Computed values

crystal, space group, system, measured, theory, remark, result
orthorhombic Sc₃Hf₂TaIr₆, Cmmm, -, -, r2SCAN, -, lattice constant a 4.368 Å; length of lattice vector b 13.09 Å; c 7.063 Å; ρ 15.01 g cm⁻³; mean nearest-neighbour (NN) spacing 2.778 Å
orthorhombic PtCuPTe₂, Cmc2₁, (100) in-plane biaxial strain of +2%, -, r2SCAN, -, lattice constant a 3.918 Å; length of lattice vector b 17.68 Å; c 6.377 Å; ρ 8.190 g cm⁻³; mean nearest-neighbour (NN) spacing 2.498 Å; distance from tellurium to the closest atom in its first coordination shell 2.513 Å
orthorhombic TiWPt₂Al₄, Pmm2, (001) in-plane biaxial strain of -2%, -, r2SCAN, -, lattice constant a 3.786 Å; length of lattice vector b 3.936 Å; c 7.951 Å; ρ 10.23 g cm⁻³; mean nearest-neighbour (NN) spacing 2.650 Å; distance from platinum to the closest atom in its first coordination shell 2.603 Å
rhombohedral Ga₆O, R3̄m, -, -, r2SCAN, -, lattice constant a 7.334 Å; c 18.40 Å; ρ 5.050 g cm⁻³; mean nearest-neighbour (NN) spacing 2.100 Å
In6GaP6Sb, R3m, -, -, r2SCAN, -, lattice constant a 4.191 Å; c 72.31 Å; ρ 4.829 g cm⁻³; mean nearest-neighbour (NN) spacing 2.553 Å
orthorhombic Al₈N₂P₄SbAs, Fmm2, +3% [001] uniaxial strain, -, r2SCAN, -, lattice constant a 7.464 Å; length of lattice vector b 7.487 Å; c 21.39 Å; ρ 3.137 g cm⁻³; mean nearest-neighbour (NN) spacing 2.255 Å; distance from arsenic to the closest atom in its first coordination shell 2.416 Å
rhombohedral In₄Cd₃, R3̄m, pressurized to 1.5 GPa, -, r2SCAN, "doubtful: the k-mesh, or the interpolation on it, may be too coarse", lattice constant a 5.078 Å; c 22.89 Å; distance from cadmium to the closest atom in its first coordination shell 3.078 Å; first-shell Cd bond distance (max.) 3.744 Å
gurimite (barium orthovanadate), -, -, "a = 5.781, c = 21.289 Å (powder X-ray diffraction), density 5.2 g/cm³ (Sr3(PO4)2 type, single crystal, X-ray density, X-ray diffraction)", HSE06, -, lattice constant a 5.809 Å; c 21.24 Å; ρ 5.151 g cm⁻³; mean nearest-neighbour (NN) spacing 1.920 Å; distance from vanadium to the closest atom in its first coordination shell 1.686 Å; first-shell V bond distance (max.) 1.709 Å
cubic MnCr₃Pt₁₂, Im3̄m, -, -, r2SCAN, -, lattice constant a 7.797 Å; ρ 17.88 g cm⁻³; mean nearest-neighbour (NN) spacing 2.749 Å
monoclinic CH₇N₇O₄, Pc, -, "a = 3.599 Å (single crystal, 293 K, single-crystal X-ray diffraction, on the paper's own axes)", HSE06+D3, -, lattice constant a 3.474 Å; length of lattice vector b 7.288 Å; c 13.76 Å; ρ 1.731 g cm⁻³; mean nearest-neighbour (NN) spacing 1.114 Å; β (conventional cell) 93.91 °
V2Se5, Pmmn, -, -, r²SCAN+D3(BJ), -, lattice constant a 4.446 Å; length of lattice vector b 14.59 Å; c 6.107 Å; ρ 4.165 g cm⁻³; mean nearest-neighbour (NN) spacing 2.256 Å
YAg2Ga2, I4/mmm, at 7.5 GPa, -, r2SCAN, -, lattice constant a 4.156 Å; c 10.55 Å; ρ 8.094 g cm⁻³; mean nearest-neighbour (NN) spacing 2.583 Å; distance from silver to the closest atom in its first coordination shell 2.547 Å; first-shell Ag bond distance (max.) 2.547 Å